Compound; Space group; Case; Theory; Computed smallest direct gap [eV]; observed
Ag2NaLiZn2Se4; C222; -; GW (G0W0 from PBEsol); 2.381; -
InBN2; #122; -; DD-RSH-CAM; 3.240; -
Sr2Ag2AsPO8; #38; uniaxial [010] strain of +1%; HSE06; 4.233; -
chalcopyrite CuBS2; -; biaxially strained by +1.5% in the (100) plane; HSE06; 2.899; CuBS2 (I-42d): optical gap = 3.61 eV (at an unstated temperature, by diffuse reflectance, on a powder)